| crystal | space group | case | method | remark | result | expt. |
|---|---|---|---|---|---|---|
| Co2IrTa | P4/mmm | Pd incorporated on the Ir sublattice (Pd(Ir)), 1 in every 8 substituted | PBEsol | - | density of electronic states g(E) within roughly 0.4 eV on either side of the Fermi level 0.916 states/eV per atom | - |
| B1 CaSe(001) | - | 8.9 Å thin film | BLYP | doubtful: it includes the strain energy of another functional's geometry | surface energy per unit area 0.27 J m-2 | - |
| Ba3Mn2O8 | R-3m | - | r2SCAN | - | unit-cell parameter a 5.717 Å; cell length c 21.44 Å | a = 5.711, c = 21.444 Å (rhombohedral (hexagonal setting), powder, 300 K, hexagonal setting, diffraction) |
| SrS | - | (001) film, about 12 Å thick, with Mg for the outermost Sr | PBE0@PBE | - | calculated band-gap energy 3.33 eV | - |
| GeSb2SeTe3 | R3m | sheet, 1-layer | PBE | doubtful: it includes the strain energy of another functional's geometry | ΔH_f -0.18 eV/atom | - |
| AlGaInAs3(11-20) | P3m1 | 6.2 Å thin film | HSEsol | - | conduction band minimum below the vacuum level 4.70 eV | - |
| NiAs-type NiS(11-20) | - | 3.4 Å thin film | LDA | - | density of electronic states g(E) within roughly 0.4 eV on either side of the Fermi level 1.054 states/eV per atom | - |
| TaNbAsP | Imm2 | (010) surface, 6.8 Å film | PBEsol | - | density of electronic states g(E) within roughly 0.2 eV on either side of the Fermi level 0.541 states/eV per atom | - |
| SiGe3 | P-4m2 | - | GFN1-xTB (tight binding) | - | V/N 23.7 Å3/atom | - |
| TaNb3S8 | Cmmm | - | PBEsol | - | calculated band-gap energy 0.00 eV | - |
| AgTlTe | Pnma | (010) surface, 9.9 Å film | PBE | - | VBM depth below vacuum 4.73 eV | - |
| Na3AlP2 | C2/c | neutral Na interstitial, 24-atom cell, from the pure elements | PET-OMat-S (machine-learned potential) | - | E_f 0.65 eV | - |
| BaS2 | C2/c | neutral Ba-site vacancy (V(Ba)), supercell of 24 atoms | PBE | - | total magnetic moment per cell 1.946 Bohr magnetons; highest spin magnetic moment among all atomic sites 0.104 Bohr magnetons | - |
| Nb2AgLiN3F3 | C2 | - | LDA | doubtful: it includes the strain energy of another functional's geometry | ΔH_f -1.68 eV/atom | - |
| Sn2GeSb6Te12 | - | sheet | PBE | - | nearest-neighbor distance averaged over all atoms 3.044 Å; vertical distance between the top and bottom atoms 11.07 Å; unit-cell parameter a 7.540 Å; mean Ge–neighbor distance (6 nearest neighbors) 3.056 Å; mean Sn–neighbor distance (6 nearest neighbors) 3.154 Å | - |
| MoSTe | Cm | sheet, 1-layer | LDA | - | conduction band minimum below the vacuum level 4.19 eV | - |